## ScInF6 (R-3, rhombohedral)
DFT (PBEsol) results
remark: doubtful
a-axis lattice constant: 5.631 Å

## ilmenite-type MgGeO3 (R-3, rhombohedral), neutral V_O, 40-atom cell, from the pure elements
MACE-MPA-0 (machine-learned potential) results
defect formation enthalpy ΔH_f: 5.2 eV

## anatase IrO2 (0 0 1) (I4_1/amd, tetragonal), 4.8 Å film
DFT (PBEsol) results
workfunction: 5.1 eV

## NiSe (R3m), neutral Se-on-Ni antisite, 30-atom cell, Se-rich
DFT-LDA results
remark: doubtful: it includes the strain energy of another functional's geometry
defect formation enthalpy ΔH_f: 1.9 eV

## SnGe3Si8 (P3m1, trigonal), neutral Li_i, 36-atom cell
PBE0 results
remark: doubtful
total spin magnetic moment of the cell: 0.500 μ_B
maximum local spin moment: 0.015 μ_B

## D022 TiAl3 (1 0 0), 3.8 Å film
DFT (PBEsol) results
E_surf: 1.9 J/m²

## PbSnSSe (11-20) (R3m, rhombohedral), 8.4 Å film
PET-OMat-S (machine-learned potential) results
E_surf: 0.2 J/m²

## LaAlO3 (1 0 0) (I4/mcm, tetragonal), 5.4 Å film
PBEsol+D3 results
remark: doubtful: it includes the strain energy of another functional's geometry
E_surf: 1.8 J/m²

## Au2O3 (0 1 0) (Fdd2, orthorhombic), 12.8 Å film
r2SCAN meta-GGA results
CBM depth below vacuum: 6.3 eV

## CdInAlO4 (R3m, rhombohedral), Pb_Al, 1 in 4
vdW-DF2 results
calculated occupied-unoccupied gap: 0.000 eV

## AgPd2AuSn2 (P-3m1), (10-10) surface, 8.0 Å film
DFT (PBEsol) results
remark: doubtful: the cells may differ in a second way, such as a distortion that only some of them made, so their differences needn't come from the stated change
E_surf: 0.8 J/m²

## ordered Hf0.5Zr0.5Se2 (11-20) (R-3m, rhombohedral), 5.0 Å film
DFT (PBEsol) results
remark: doubtful
mean density of states in a window of roughly ±0.2 eV centred on E_F: 0.192 states/eV per atom

## SiO2 (I-4, tetragonal)
Vashishta (force field) results
mean atomic volume: 15 Å3/atom
lab value: SiO2 (P3221): volume 12.56 Å³/atom (298 K, diffraction)

## CuAu-ordered Al0.5Ga0.5N
GLLB-SC results
calculated bandgap energy: 4.5 eV

## C54 TiSi2 (Fddd)
DFT (PBEsol) results
mean density of states in a window of roughly ±0.2 eV centred on E_F: 0.371 states/eV per atom

## SiGe5C6 (10-10) (P31m, trigonal), 9.5 Å film
DFT (PBEsol) results
E_surf: 1.0 J/m²

## TaSiC2 (P3m1, trigonal), vanadium substituting for Si, 1 in 9
DFT-LDA results
mean density of states in a window of roughly ±0.4 eV centred on E_F: 0.373 states/eV per atom

## β-TaNO (0 0 1) (P2_1/c, monoclinic), 10.3 Å film
DFT (PBE) results
ionization potential: 6.9 eV

## Ta2Si (1 0 1) (I4/mcm, tetragonal), 3.9 Å film
DFT (PBEsol) results
mean density of states in a window of roughly ±0.2 eV centred on E_F: 0.862 states/eV per atom

## Sr2HfZrS6 (I4/m, tetragonal)
BLYP results
m_e*: 0.36 m_e

## Cu3Ti-type Cu3Sn
DFT (PBEsol) results
mean atomic volume: 14 Å3/atom
lab value: volume 14.05 Å³/atom (diffraction)

## CoAu3 (Pm-3m, cubic)
DFT (PBE) results
remark: not the ground state
net magnetic moment μ: 0.5 μB per atom

## Cu3Au-type Pt3Mn (1 1 1), 4.5 Å film
DFT (PBE) results
E_surf: 1.6 J/m²

## CaPd2Si2 (I4/mmm, tetragonal), neutral V_Si, 25-atom cell, from the pure elements
PET-MAD-S 1.6 (machine-learned potential) results
defect formation enthalpy ΔH_f: 1.9 eV

## rutile TiO2 (1 0 0) (P4_2/mnm, tetragonal), 11.6 Å film
DFT (PBE) results
ionization potential: 7.6 eV
lab value: TiO2 (P42/mnm): ionisation energy 8.2 eV ((110) face)

## C40 VSi2 (0001), 10.6 Å film
PW91 results
mean density of states in a window of roughly ±0.2 eV centred on E_F: 0.693 states/eV per atom

## Cu4SnN4 (P-43m, cubic)
DFT (PBEsol) results
formation energy: 0.7 eV atom⁻¹

## S (0 0 1) (Pm-3m, cubic), 5.1 Å film
DFT (PBE) results
mean density of states in a window of roughly ±0.2 eV centred on E_F: 0.757 states/eV per atom

## hexagonal Rb3Sb (P6_3/mmc, hexagonal), Ge_Sb, 1 in 6
AM05 results
remark: doubtful: the moment doesn't fit the electron count, so bands are partly filled on this k-mesh
total spin magnetic moment of the cell: 1.25 μ_B
maximum local spin moment: 0.737 μ_B

## ordered PdGe0.25Si0.75 (Pm, monoclinic)
PET-MAD-S 1.6 (machine-learned potential) results
Hill-averaged shear modulus G_H: 60.37 GPa
Hill-averaged Young's modulus: 158.3 GPa
Γ-point frequency of the computational cell's topmost phonon branch: 356.8 cm^-1
isotropic Poisson ratio (VRH): 0.311
longitudinal sound velocity v_l (polycrystalline): 5.245 km/s
polycrystalline transverse sound velocity: 2.746 km/s

## ordered Hg0.5Zn0.5Se (11-20) (R3m, rhombohedral), 4.1 Å film
PET-MAD-S 1.6 (machine-learned potential) results
E_surf: 0.2 J/m²

## Cu3Au-type NaPb3 (1 1 1), 16.8 Å film
DFT (PBEsol) results
workfunction: 3.5 eV